| Crystal | Symmetry | System | Method | Remark | Result | expt. |
|---|---|---|---|---|---|---|
| La$_2$Pd$_3$RhTi$_4$ | Amm2 | - | r2SCAN | - | ΔE$_f$ -0.53 eV atom⁻¹ | - |
| CuNbO3 | C2/m | +1.6% biaxial strain in the (001) plane | PBEsol | doubtful | static relative permittivity 18.3 | - |
| CaSbSn$_2$ | P4/mmm | - | HSE06 | - | N(E) within ~0.2 eV of E$_F$ 0.446 states/eV per atom | - |
| AlScZr$_2$ | P4mm | - | PBEsol | - | intrinsic resistivity at 300 K 52.0 μΩ·cm | - |
| NbRu2 | I4/mmm | on the lattice of MoRu2 | rev-vdW-DF2 | - | N(E) within ~0.2 eV of E$_F$ 0.915 states/eV per atom; average electron speed at the Fermi level 4.157 10⁵ m/s | - |
| H$_4$KPd$_2$Rb$_3$ | Amm2 | -2.4% uniaxial strain along [010], other dimensions held | r2SCAN | - | computed bandgap 1.20 eV | - |
| O$_6$RuSrTe | P312 | -1.6% uniaxial strain along [0001] | HSE06 | - | volume 13.9 Å³/atom | - |
| ordered Mg$_{0.5}$Zn$_{0.5}$Zr | P4/mmm | - | HSE06 | without LO-TO splitting | highest phonon wavenumber at q = 0 (without LO–TO splitting) 305 cm-1 | - |
| Ag$_4$CoNi | P4/mmm | - | r2SCAN+rVV10 | - | N(E) within ~0.2 eV of E$_F$ 0.599 states/eV per atom; spin polarization ratio near the Fermi energy -43.64 %; largest local magnetic moment (spin contribution) 2.084 μ_B | - |
| KB3S5 | P1 | +2.4% uniaxial strain along [010] | r2SCAN+D3(BJ) | - | strain energy 4.658 meV/atom; σ (uniaxial, tension positive) 3.105 GPa | - |
| ZrZnSb2 | Amm2 | - | MS-PBEl | doubtful | average electron speed at the Fermi level 5.446 10⁵ m/s | - |
| ordered Sn$_{0.5}$Ge$_{0.5}$Pb$_3$ | P3m1 | - | PET-MAD-S 1.6 (machine-learned potential) | - | lowest optical phonon frequency at Γ (imaginary shown as negative) 16.09 cm-1 | - |
| YNi2Al | P4/mmm | - | PBEsol | - | ΔE$_f$ -0.42 eV atom⁻¹ | - |
| Sr2Ru4Ge2AsP | Amm2 | -2% biaxial strain in the (100) plane | r2SCAN+rVV10 | - | N(E) within ~0.2 eV of E$_F$ 0.426 states/eV per atom | - |
| MgNi2Ga | P4/mmm | - | HSE06 | - | N(E) within ~0.2 eV of E$_F$ 0.457 states/eV per atom; average electron speed at the Fermi level 5.666 10⁵ m/s | - |
| In3AlSb2As2 | R3m | - | HSE06 | - | computed bandgap 0.00 eV | - |
| CuPt$_2$W | P4/mmm | - | r2SCAN | - | lowest optical phonon frequency at Γ (imaginary shown as negative) 98.35 cm-1 | - |
| VMoSi2 | Pmm2 | - | PBEsol | - | bulk modulus K 195 GPa | - |
| Ba$_3$HfP$_6$Ti$_2$ | C2/m | - | HSE06 | - | ΔE$_f$ -1.12 eV atom⁻¹ | - |
| Cd$_4$S$_6$SeZn$_3$ | R3m | at 2 GPa | PBEsol | without LO-TO splitting | highest phonon wavenumber at q = 0 (without LO–TO splitting) 344 cm-1 | - |
| AuGaSn | F-43m | - | r2SCAN | - | ρ 9.670 g/cm3; ⟨d$_{NN}$⟩ 2.780 Å; a 6.421 Å; average distance from the Au site to its 8 nearest neighbors 2.780 Å | - |
| Cl$_5$Fr$_2$OW | I4mm | - | r2SCAN | without LO-TO splitting | highest phonon wavenumber at q = 0 (without LO–TO splitting) 971 cm-1 | - |
| Mg$_2$N$_3$P | Cmc2$_1$ | -0.5% uniaxial strain along [001] | HSE06 | - | computed bandgap 5.08 eV | unstrained Mg2N3P (Cmc21): band gap 5.0 eV (powder, diffuse reflectance) |
| AlBN2 | P-4m2 | at 7.5 GPa | r2SCAN | - | ΔV/V$_0$ -2.561 % | - |